Computed values

Within rSCAN, Na₂PdCl₆ (R-3, no. 148) is found to have a computed lowest direct band-gap energy E_dir of 1.916 eV.
Li₂TeF₆ (P-31m, no. 162) was studied in r²SCAN, where its computed lowest direct band-gap energy E_dir equals 4.686 eV.
In the lab, TeO2 (P41212) shows a smallest direct gap of 3.79 eV (alpha-TeO2 (paratellurite), powder, diffuse reflectance spectroscopy). alpha-TeO2 (P41212) was studied in HSE06, where its computed lowest direct band-gap energy E_dir equals 4.111 eV.
Within HISS, the (110) surface of Cd4S3Se (Pmn21) (10.9 Å film) is found to have a computed lowest direct band-gap energy E_dir of 2.922 eV.
Experimentally, bulk In3GaAs4 (alloy, F-43m) has a band gap of 0.57 eV (13 K, photoluminescence). Within HSE06, the (11-20) surface of In3GaAs4 (P3m1) (6.3 Å film) is found to have a computed lowest direct band-gap energy E_dir of 1.623 eV.
The (110) surface of Sr3PbTe4 (P4/mmm) (9.8 Å film) was studied in HSE06, where its computed lowest direct band-gap energy E_dir equals 1.916 eV.
In experiments on Ge0.8Si0.2 (hexagonal (lonsdaleite, 2H) random alloy, P63/mmc), the band gap is 0.57 eV (nanostructure, 4 K, photoluminescence). ordered Ge₀.₈Si₀.₂ (C2/m, no. 12) was studied in HSE06@PBE, where its computed lowest direct band-gap energy E_dir equals 1.307 eV.
the (100) CdHgSSe surface (Pmn2₁, no. 31) (10.6 Å film) was studied in HISS, where its computed lowest direct band-gap energy E_dir equals 2.193 eV.
Within HSE06, the (100) Ga₃Al₂P₃Sb₂ surface (Imm2, no. 44) (4.0 Å film) is found to have a computed lowest direct band-gap energy E_dir of 2.292 eV.
Within HISS, the (110) half-Heusler ZrPdGe surface (8.6 Å film) is found to have a computed lowest direct band-gap energy E_dir of 0.505 eV.
GaAl3P3As (P3m1) was studied in r²SCAN+D4, where its computed lowest direct band-gap energy E_dir equals 1.958 eV.
Within HISS, Cd₄HgS₃Te₂ (Cm, no. 8) is found to have a computed lowest direct band-gap energy E_dir of 1.301 eV.
Cs₂SnBrI₃ (Immm, no. 71) was studied in LDA, where its computed lowest direct band-gap energy E_dir equals 0.988 eV.
When In0.8Ga0.2As (alloy, zinc blende, F-43m) is measured, the band gap is 0.55 eV (film, 77 K, photoluminescence). the (100) ordered In₀.₈Ga₀.₂As surface (I-4, no. 82) (19.0 Å film) was studied in HISS, where its computed lowest direct band-gap energy E_dir equals 1.461 eV.
Within HISS, UBi2O6 (P-3m1) is found to have a computed lowest direct band-gap energy E_dir of 4.042 eV.
Within HSE06, Al2BiSbO8 (Cmmm) is found to have a computed lowest direct band-gap energy E_dir of 2.104 eV.
Within HSE06, a (100) film of Ba2MgAsSb (about 10 Å thick (on the ordered crystal's own axes), with Sr for the outermost Ba) is found to have a computed lowest direct band-gap energy E_dir of 1.281 eV.
Experimentally, BaS3 (P-421m) has an optical gap of 2.6 eV (give or take 0.1, at room temperature, from a Tauc plot of transmittance, on a polycrystalline film). Within HSE06, the (100) BaS₃ surface (Aea2, no. 41) (13.7 Å film) is found to have a computed lowest direct band-gap energy E_dir of 2.240 eV.
The (110) surface of Cs2AgIrCl6 (Fm-3m) (14.2 Å film) was studied in HSE06, where its computed lowest direct band-gap energy E_dir equals 1.826 eV.
Within LDA, the (100) surface of RbCaSb (P4/nmm) (16.0 Å film) is found to have a computed lowest direct band-gap energy E_dir of 1.204 eV.
A (11-20)-oriented film of ScInS₂ (about 7 Å thick (on the ordered crystal's own axes), with Te for the outermost S) was studied in r²SCAN, where its computed lowest direct band-gap energy E_dir equals 1.033 eV.
perovskite BiRhO₃ was studied in HSE06, where its computed lowest direct band-gap energy E_dir equals 2.009 eV.
Within LDA, the (001) HfSnO₄ surface (P2/c, no. 13) (10.5 Å film) is found to have a computed lowest direct band-gap energy E_dir of 2.374 eV.
Within HSE06, a (10-11)-oriented film of Na₂Li₂PbSb₂ (about 8 Å thick (on the ordered crystal's own axes), with Cu for the outermost Li) is found to have a computed lowest direct band-gap energy E_dir of 0.862 eV.
the (11-20) LiLuTe₂ surface (P-3m1, no. 164) (6.3 Å film) was studied in HSEsol, where its computed lowest direct band-gap energy E_dir equals 2.111 eV.
Within GGA-PBEsol, Ba2AuO2Br (R-3m) is found to have a computed lowest direct band-gap energy E_dir of 2.200 eV.
Within HSE12s+SOC, a free-standing 2D crystal of Sb₂AsSe₂ (C2/m, no. 12) (1 layer) is found to have a computed lowest direct band-gap energy E_dir of 1.220 eV.
the (11-20) Cs₄RbCuSb₂ surface (R-3m, no. 166) (12.7 Å film) was studied in HSE06, where its computed lowest direct band-gap energy E_dir equals 0.722 eV.
A free-standing 2D crystal of Sn₃PtS₈ (P2/m, no. 10) (2 layers) was studied in rev-vdW-DF2, where its computed lowest direct band-gap energy E_dir equals 1.506 eV.
Within LDA, a sheet of PbFI (P4/nmm) (1 layer) is found to have a computed lowest direct band-gap energy E_dir of 2.560 eV.
In experiments on bulk CdBr2 (R-3m), the optical gap is 4.96 eV (lowest exciton absorption band). Within HSE12s, a sheet of CdBr2 (P63mc) (1 layer) is found to have a computed lowest direct band-gap energy E_dir of 4.671 eV.
the (11-20) ordered ScP₀.₅As₀.₅ surface (R-3m, no. 166) (3.8 Å film) was studied in r²SCAN+D3(BJ)+SOC, where its computed lowest direct band-gap energy E_dir equals 1.307 eV.